DFT results

| Formula | Symmetry | Case | Functional | Remark | Result | expt. |
|---|---|---|---|---|---|---|
| NdCrB4 | Pbam | - | HSE06 | 4f levels left out | calculated band-gap energy 0.0 eV | - |
| Sn2CuNiLa(112) surface | P4/nmm | no spin | r²SCAN | - | surface energy γ 1.1 J/m2 | - |
| anti-K2NiF4-type Ca4As2O | - | Ge_{As} defect | the study of a defect (r2SCAN, against HSE06's band edges, with one trapped carrier's self-interaction removed) | - | defect formation energy for a midgap Fermi level, minimized over the allowed atomic chemical potentials 0.56 eV | - |
| HfTaRu2 | Fm-3m | - | r²SCAN | the magnetic order is undecided | magnetic moment per atom 0.1 μB per atom | - |
| CuCdVO4 | Cmcm | - | r2SCAN+U+rVV10 | - | mean atomic volume 12 Å³/atom | volume = 12.72 Å³/atom (diffraction) |
| bismuth oxyselenide(001) surface | I4/mmm | against: CdTe | band alignment (HSE06, as a correction to r2SCAN+rVV10) | about 1.2 eV more on a face of like energy | E_CBM − E_CBM(CdTe) at the HSE06 level -0.52 eV | - |
| Hf16Sc7AgN16 | Fmmm | - | PBEsol | - | mean atomic volume 14 Å³/atom | - |
| MnFe2Co3 | P4/mmm | (110) surface, slab: large | r²SCAN | - | E_ads of H2O (r2SCAN) -0.55 eV; E_ads of NH3 (r2SCAN) -0.87 eV; E_ads(H2O) − E_ads(NH3) (r2SCAN) 0.326 eV | - |
| SnCdCu2Te3S | Cm | ion: Cu, by: vacancy, directions: 1 | r2SCAN+rVV10 (on a learned potential's structures, which DFT didn't relax again where its forces were small, with any size correction from that potential's own relaxations) | - | V_Cu hopping barrier E_mig for the easiest percolating pathway 1.04 eV | - |
| CF-type monocalcium aluminate | - | - | QSGW | - | calculated band-gap energy 9.7 eV | - |
| CuGeAsSe | Pca21 | - | r2SCANh | - | magnetic moment per atom 0.0 μB per atom | - |
| ordered Sr0.75Ca0.25TiO3 | Pm | - | HSE06 | - | magnetic moment per atom 0.0 μB per atom | - |
| NaLi2MnO4 | Pmn21 | - | r2SCAN+U | - | density 2.86 g/cm³; formation energy ΔEcp relative to the most competing phases 46 meV/atom | - |
| cadmium orthosilicate | Fddd | - | r²SCAN | - | rigidity modulus 45 GPa; elastic modulus 122 GPa | - |
| GaCd2CuS4 | I-42m | - | HSE06 | - | mean atomic volume 22 Å³/atom | - |
| Zr8GaBi15O40 | P1 | - | r2SCANh | - | magnetic moment per atom 0.0 μB per atom | - |
| lithium strontium orthosilicate | P3121 | - | r²SCAN | - | density 3.56 g/cm³; formation energy ΔEcp relative to the most competing phases -20 meV/atom; atomization energy per atom 5.52 eV per atom | - |
| SnGeTe2 | Pm | - | HSE06 | - | calculated minimum direct energy gap 0.33 eV; calculated band gap with SOC 0.22 eV | - |
| SnAu3P7 | P21/m | - | r2SCAN+rVV10 | - | magnetic moment per atom 0.0 μB per atom | - |
| Be2MnSi | I-4m2 | - | r²SCAN | - | ΔHf -0.2 eV per atom | - |
| Hf3Cu4Si2 | P-62m | - | r²SCAN | - | density 10.44 g/cm³; formation energy ΔEcp relative to the most competing phases -27 meV/atom; atomization energy per atom 5.42 eV per atom; density of states at the Fermi energy 0.33 per eV per atom | - |
| Ta15Li16PO48 | Cm | - | r2SCANh | - | magnetic moment per atom 0.0 μB per atom | - |
| Sr3Si2As4 | C2/c | neutral V_{Sr} defect, Sr-rich | r²SCAN | - | ΔEf 5.2 eV | - |
| Ru4U2Dy3 | I4/mmm | - | r²SCAN | 4f moments left out | maximum atomic magnetic moment μ_max 1.21 Bohr magnetons; saturation magnetization 0.15 T; absolute spin polarisation at the Fermi level 47 %; energetic preference for ferromagnetism over the lowest-lying alternative ordering 5 meV per magnetic atom | - |
| ordered MgSnAs0.5P1.5(201) surface | C2 | - | r2SCAN+rVV10 | - | surface energy γ 0.9 J/m2 | - |
| Ir2In2O7 | Fd-3m | - | r2SCAN+rVV10 | - | mean atomic volume 11 Å³/atom | - |
| LaCu5Si3 | Cmcm | (113) surface | RPBE | - | adsorption energy of atomic nitrogen at the GGA-RPBE level -0.34 eV | - |
| D024 Pd3Ti | - | - | r²SCAN | - | mean atomic volume 15 Å³/atom | Pd3Ti (Pm-3m): volume = 13.94 Å³/atom (diffraction) |
| Cr3Ni12Zn | P4/mmm | - | PBEsol | the magnetic order is undecided | maximum atomic magnetic moment μ_max 1.99 Bohr magnetons; saturation magnetization 0.32 T; absolute spin polarisation at the Fermi level 78 %; energetic preference for ferromagnetism over the lowest-lying alternative ordering 0.0 meV per magnetic atom | - |
| ordered MgTe0.8Se0.2 | P3m1 | Li_{Mg} defect | derived from HSE06, and from the study of a defect (r2SCAN+rVV10, against HSE06's band edges, with one trapped carrier's self-interaction removed) | - | depth of the dopant acceptor level from the nearest band edge 0.58 eV | - |
| CrLi4O4 | Cmcm | - | r2SCAN+U | - | ΔHf -2.2 eV per atom | - |
| NbSeBr3 | P2/c | - | evGW0 from r2SCAN | - | Eg^dir (evGW₀) 2.22 eV | - |